Calculated properties

Q: What does PET-OMat-S (machine-learned potential) give for Ni₂AuIn₃ in No. 65?
A: The G_VRH is 35.84 GPa, the VRH Young's modulus is 95.55 GPa, the Poisson's ratio from the Hill-averaged bulk and shear moduli is 0.333, the polycrystalline longitudinal sound velocity is 3.890 km s⁻¹, the transverse wave speed cT in a polycrystalline solid is 1.947 km s⁻¹ and the ΘD (elastic) is 242.5 K.

Q: What does B3PW91 give for rock-salt tin telluride in No. 225 (+2.4% [110] uniaxial strain, lateral dimensions fixed) (remark: doubtful: the run may have ended in a false, metastable or unconverged electronic or spin state)?
A: The theoretical VBM–CBM gap is 0.00 eV.
As measured, unstrained SnTe (rock salt, Fm-3m) has a band gap of 0.18 eV.

Task: estimate the PET-OMat-S (machine-learned potential) result for Ga4Sb3P in P-43m (+1% biaxial strain in the (001) plane, other dimensions held).
Answer: strain energy 1.960 meV per atom and direction-averaged in-plane stress σip (positive for tension) 1.092 GPa

Q: What does rigid-ion Morse (force field) give for Cu2O in Pn-3m (remark: without LO-TO splitting)?
A: The highest Γ-point phonon frequency is 706 1/cm.
When it is measured, the highest zone-centre phonon is 605 cm⁻¹ (cuprite, single crystal, infrared reflectance with Kramers-Kronig transformation).

Q: What does DFT (PBEsol) give for HfRhGe in No. 189 (+2% biaxial strain parallel to (0001))?
A: The density of electronic states g(E) within roughly 0.2 eV on either side of the Fermi level is 0.782 states/eV per atom and the direction-averaged in-plane stress σip (positive for tension) is 3.740 GPa.

Task: estimate the DFT (PBE) result for SrPbRu₂O₆ in No. 31.
Answer: density of electronic states g(E) within roughly 0.4 eV on either side of the Fermi level 0.529 states/eV per atom and DOS spin polarization near EF -30.11 %

Q: What does DFT (PBEsol) give for PbSiC₂ in No. 25 (using the GeSiC₂ cell parameters)?
A: The density of electronic states g(E) within roughly 0.2 eV on either side of the Fermi level is 0.201 states/eV per atom and the ⟨vF⟩ is 7.721 10⁵ m/s.

Task: estimate the hybrid DFT (HSE06) result for 4H-germanium in No. 194 (+2.25% biaxial strain parallel to (101̄0)).
Answer: theoretical Eg^dir 0.174 eV

Q: What does DFT (PBE) give for Ga₃Al₂P₂As₃ in No. 44?
A: The cell length a is 3.995 Å, the unit-cell parameter b is 19.96 Å, the unit cell dimension c is 5.643 Å, the density is 4.058 g/cm³ and the average distance from each atom to its closest neighbor is 2.417 Å.

Q: What does optB88-vdW give for Fe3Co3Mn2 in Pmmm (on the lattice of Fe3Co3Pt2)?
A: The density of electronic states g(E) within roughly 0.2 eV on either side of the Fermi level is 1.538 states/eV per atom, the DOS spin polarization near EF is -14.90 % and the largest atomic spin magnetic moment is 2.824 μB.

Task: estimate the HSE06@PBE result for tungsten trioxide (WO₃) in No. 129 (-1.5% biaxial strain parallel to (110)).
Answer: theoretical VBM–CBM gap 2.20 eV
In experiments on WO3 (P21/c), the band gap is 2.8 eV (n-type).

Q: What does DFT (PBE) give for KSbSe2 in P2/c (remark: without LO-TO splitting)?
A: The highest Γ-point phonon frequency is 211 1/cm.

Q: What does DFT (PBE) give for RuCuAl₄ in No. 65 (+2% biaxial strain parallel to (100))?
A: The theoretical VBM–CBM gap is 0.00 eV.

Task: estimate the GW (G0W0@PBE) result for MgLaScO₄ in No. 107 (pressure: 4 GPa).
Answer: theoretical VBM–CBM gap 4.28 eV

Q: What does DFT (PBEsol) give for AuZnP3 in C2/m (-1.5% uniaxial strain along [100])?
A: The maximum distance from Au to its first-shell neighbors is 2.331 Å and the mean lateral strain ε_lat is 0.460 %.

Task: estimate the SevenNet-0 (machine-learned potential) result for a two-dimensional (2D) nanosheet of germanium selenide (GeSe) (both in-plane lattice constants changed by +3%).
Answer: strain energy 8.924 meV per atom and mean in-plane 2D stress (positive = tensile) 1.009 N/m